{"formula": "lutetium chromite", "sg": "Pnma", "case": "+2% (001) biaxial strain", "experiment": "unstrained LuCrO3 (orthorhombic perovskite (GdFeO3 type), Pnma): ordered moment = 2.76 μB (for Cr, 1.5 K, neutron powder diffraction)", "xc": "PBEsol", "remark": "not the ground state", "largest spin moment on one atom [μB]": 2.328, "mean in-plane stress, positive in tension [GPa]": 6.809}
{"formula": "Cr2 Ge5 Ti4", "sg": "Ibam", "xc": "PBE", "largest spin moment on one atom [μB]": 0.610}
{"formula": "VAsCl", "case": "sheet", "xc": "HSEsol", "largest spin moment on one atom [μB]": 1.293}
{"formula": "Mg4 Mn1 O5", "sg": "R-3m", "xc": "PBEsol+U", "largest spin moment on one atom [μB]": 4.642}
{"formula": "O9 Pb3 Ru2 Sn1", "sg": "P4/mmm", "xc": "PBEsol", "remark": "doubtful", "largest spin moment on one atom [μB]": 0.960}
{"formula": "manganese aluminum", "sg": "Pm-3m", "experiment": "MnAl (τ, P4/mmm): ordered moment = 1.94 μB (for Mn)", "xc": "PBE", "remark": "not the ground state", "largest spin moment on one atom [μB]": 2.294}
{"formula": "manganese dioxide", "sg": "Pa-3", "case": "ferromagnetic", "experiment": "MnO2 (rutile, P42/mnm): ordered moment = 2.34 μB (for Mn, neutron scattering)", "xc": "rSCAN", "largest spin moment on one atom [μB]": 2.925}
{"formula": "MnNi3GaSi", "sg": "Pmma", "xc": "PBE", "largest spin moment on one atom [μB]": 2.750}